Calculated properties

GGA-PBEsol run on BGa₃Al₃Sb₇ in R3m, #160 finished: V/N = 27.4 Å^3/atom
r²SCAN run on Fe₂YLaCSi₂ in Cm, #8, -2.4% [010] uniaxial strain finished: cell length a = 10.80 Å, unit cell dimension b = 3.877 Å, lattice parameter c = 6.965 Å, mass density = 5.876 g/cm³, mean nearest-neighbour (NN) spacing = 2.157 Å, minimum first-shell coordination distance d_min of C = 1.781 Å
MACE-MPA-0+D3(BJ) (machine-learned potential) run on TiAl₂BaO₆ in R3̄, #148 finished: enthalpy of formation = -3.17 eV atom⁻¹
GGA-PBEsol run on NiSr₂TeO₆ in Immm, #71, FM configuration finished: V/N = 12.3 Å^3/atom [experiment: NiSr2TeO6 (C2/m): volume = 12.33 Å³/atom (diffraction)]
r²SCAN+D4 run on C10H24P2O4 in C2/m finished: V/N = 9.4 Å^3/atom
HISS run on Pd₂CoTi₂Si₄ in P3̄m1, #164, +1.6% [112̄0] uniaxial strain finished: theoretical E_g = 0.00 eV
GGA-PBEsol run on MgNi₇ in Fm3̄m, #225 finished: magnetic moment = 0.37 Bohr magnetons per atom
HSE run on AlTaK₂O₆ in Fm3̄m, #225, -4.5% [001] uniaxial strain finished: electronic density of states near the Fermi level (within about 0.2 eV) = 0.436 states/eV per atom, ΔE vs. the undeformed cell = 22.83 meV atom⁻¹, uniaxial stress (+ tensile, − compressive) = -14.86 GPa